Computed values

## InAlSb2 (P-4m2), +1.5% shear strain between [001] and [110]
PET-MAD-S 1.6 (machine-learned potential) results
lowest optical phonon frequency at Γ (imaginary shown as negative): 48.69 cm^-1

## Pt₄AgAuIn₂ (P4/mmm, no. 123)
PBEsol results
electronic DOS in a window of about ±0.2 eV centered on the Fermi energy: 0.186 states/eV per atom

## ordered Ta₀.₅Nb₀.₅Co₃ (P4/mmm, no. 123), +1.6% uniaxial strain parallel to [001]
MACE-MPA-0 (machine-learned potential) results
atomic volume: 12.2 A^3/atom

## CaHfCu₁₀ (P6/mmm, no. 191)
PBEsol results
electronic DOS in a window of about ±0.4 eV centered on the Fermi energy: 0.508 states/eV per atom

## BaIn2 (P4/nmm)
r2SCAN results
bulk modulus B0: 31 GPa

## Ru₃Co₃Ni (R3m, no. 160)
MACE-MPA-0 (machine-learned potential) results
bulk modulus B0: 230 GPa

## MnGeTe₂ (Pmmm, no. 47)
PBEsol results
heat of formation: -0.03 eV atom⁻¹

## YInSc₂Al₂N₆ (C2, no. 5), +1.6% uniaxial strain parallel to [010]
PBE results
a: 5.510 Å
lattice parameter b: 9.677 Å
cell length c: 5.506 Å
crystallographic density Dx: 5.213 g/cm^3
mean nearest-neighbor separation: 2.148 Å
minimum first-shell distance around In: 2.237 Å

## PdNiSi2 (Pmn21), -3% biaxial strain in the (100) plane
vdW-DF-C09 results
electronic DOS in a window of about ±0.2 eV centered on the Fermi energy: 0.239 states/eV per atom

## MnFe3N (P4/mmm)
PW91 results
total magnetic moment per atom: 1.85 μB/atom

## LaZnSbO (P4/nmm, no. 129)
HSEsol results
calculated smallest valence-to-conduction band gap at the same k-point: 0.614 eV

## Ti₂MoC₂Si (P6₃mc, no. 186)
PW91 results
remark: doubtful: it includes the strain energy of another functional's geometry
heat of formation: -0.73 eV atom⁻¹

## MnPS3 (C2/m), +2% biaxial strain in the (001) plane, other dimensions held
r2SCAN results
highest spin moment of any atom: 4.282 μ_B
experiment: unstrained MnPS3 (C2/m): ordered moment = 4.43 μB (for Mn, by neutron diffraction)

## SrSnO₂S (P4/mmm, no. 123), under an applied pressure of 3 GPa
PBEsol results
a: 4.074 Å
cell length c: 4.957 Å
crystallographic density Dx: 5.458 g/cm^3
mean nearest-neighbor separation: 2.294 Å

## ordered Ga₀.₅Al₀.₅N (P3m1, no. 156)
optB88-vdW results
remark: without LO-TO splitting
highest-frequency Γ mode without LO–TO splitting: 691 cm^-1

## TaVCN (Pmm2), +1.5% uniaxial strain along [100]
r2SCAN results
electronic DOS in a window of about ±0.2 eV centered on the Fermi energy: 0.646 states/eV per atom
E_strain: 5.301 meV atom⁻¹
uniaxial stress σ (positive in tension): 11.35 GPa

## InGaS2 (P-6m2)
MACE-MPA-0+D3(BJ) (machine-learned potential) results
remark: without LO-TO splitting
highest-frequency Γ mode without LO–TO splitting: 327 cm^-1

## C14 HfAl2 (P63/mmc), -1.6% biaxial strain in the (0001) plane
PBEsol results
electronic DOS in a window of about ±0.4 eV centered on the Fermi energy: 0.333 states/eV per atom
E_strain: 8.295 meV atom⁻¹
avg. in-plane stress (+ = tension): -5.002 GPa

## TiMoS₂Se₂ (P3m1, no. 156), +0.5% uniaxial strain parallel to [112̄0]
LDA results
remark: doubtful: the average over energy may be far from the value at the Fermi level itself, and can even change the other way
electronic DOS in a window of about ±0.4 eV centered on the Fermi energy: 0.299 states/eV per atom

## PtNiAuZn (F4̄3m, no. 216)
PBEsol results
remark: doubtful
electronic DOS in a window of about ±0.2 eV centered on the Fermi energy: 0.604 states/eV per atom

## Zn₂GaAl₃O₈ (Cm, no. 8)
SevenNet-0 (machine-learned potential) results
bulk modulus B0: 176 GPa

## TiHfCN (Cm, no. 8), -0.75% uniaxial strain parallel to [010]
r2SCAN results
electronic DOS in a window of about ±0.4 eV centered on the Fermi energy: 0.265 states/eV per atom

## Mo₂Re₂S₇Se (P3m1, no. 156)
PBE+D3(BJ) results
electronic DOS in a window of about ±0.4 eV centered on the Fermi energy: 0.406 states/eV per atom

## NaMgP (P63mc)
PBEsol results
lowest optical phonon frequency at Γ (imaginary shown as negative): 60.88 cm^-1

## HfNi₂Si₂ (I4/mmm, no. 139)
PBEsol results
atomic volume: 13.2 A^3/atom

## HgVSbO₄ (P4₃22, no. 95)
PBE+U results
atomic volume: 16.8 A^3/atom

## Mn₄Zn₃Pd (Im3̄m, no. 229)
MACE-MPA-0 (machine-learned potential) results
arithmetic mean of the Voigt and Reuss shear moduli: 34.58 GPa
VRH Young's modulus: 94.20 GPa
νH: 0.362

## ScAlIn₂O₆ (R3, no. 146), biaxially strained by +2.4% in the (101̄0) plane
PET-OMAD-S (machine-learned potential) results
atomic volume: 11.6 A^3/atom

## In₂AlP₂As (Imm2, no. 44), -3% uniaxial strain parallel to [010]
PBEsol results
lowest optical phonon frequency at Γ (imaginary shown as negative): 65.58 cm^-1

## TiSnPt₂S₈ (C2/m, no. 12), biaxially strained by +2.4% in the (001) plane
PBE results
orientationally averaged effective hole mass (harmonic average): 0.771 mₑ
E_strain: 6.610 meV atom⁻¹
avg. in-plane stress (+ = tension): 2.075 GPa

## ordered InSe₀.₂₅S₀.₇₅ (Pm, no. 6)
r2SCAN results
lowest optical phonon frequency at Γ (imaginary shown as negative): 40.00 cm^-1

## ordered Ga₀.₅In₁.₅O₃ (Cm, no. 8)
HSE06@PBE results
calculated smallest valence-to-conduction band gap at the same k-point: 2.464 eV